DFT results

CdZrO2Br2 (P4mm) by HSE06@PBE => calculated smallest direct gap 3.026 eV
α-cesium tin triiodide, +1.2% uniaxial strain along [111] by WC => volume 47.1 Å³ per atom; vs measured: unstrained CsSnI3 (Pnma): volume 43.59 Å³/atom (300 K, diffraction)
GaInO3 (P6_3/mmc) by DFT-PBE => lowest optical phonon at the zone centre (negative if imaginary) 80.55 cm⁻¹, mean electronic relative permittivity 4.657, long-wavelength refractive index (mean over directions) 2.158
TaSiC2 (R3m) by PET-OMAD-S (machine-learned potential) => volume 12.2 Å³ per atom
ordered Au2PbP1.5Sb0.5 (Cm), +2% uniaxial strain along [100] by DFT-PBE => density of states within about 0.2 eV of the Fermi level 0.334 states/eV per atom
hexagonal close-packed metallic rhodium, +0.5% uniaxial strain along [0001] by revPBE => density of states within about 0.2 eV of the Fermi level 1.757 states/eV per atom
paraelectric LiNbO3 (R-3c), +3% biaxial strain in the (0001) plane by DFT-PBEsol => lattice constant a 5.335 Å, lattice constant c 13.36 Å, density 4.473 g/cm³, mean distance to the nearest neighbour 2.007 Å, shortest distance from Li to its first shell of neighbours 2.078 Å, longest distance from Li to its first shell of neighbours 2.078 Å; vs measured: unstrained LiNbO3 (R-3c): a = 5.138, c = 13.499 Å (diffraction); unstrained LiNbO3 (trigonal, R3c): density 4.655 g/cm³ (298 K)
ordered LiTa0.5Nb0.5O3 (R3), +3% biaxial strain in the (0001) plane by HSE06@PBE => calculated band gap 5.94 eV
ordered Al0.5Ga0.5N (R3m) by PET-OMat-S (machine-learned potential) => lowest optical phonon at the zone centre (negative if imaginary) 179.1 cm⁻¹
HfVN2 (P-3m1) by DFT-PBE => formation energy -1.03 eV per atom
cadmium titanium oxide (CdTiO3) (Pm-3m), on the lattice of CdZrO3 by MS2 => density of states within about 0.2 eV of the Fermi level 0.039 states/eV per atom
strontium zirconium oxide (SrZrO3) (Pm-3m), at 20 GPa by HSE06@PBE => calculated smallest direct gap 5.617 eV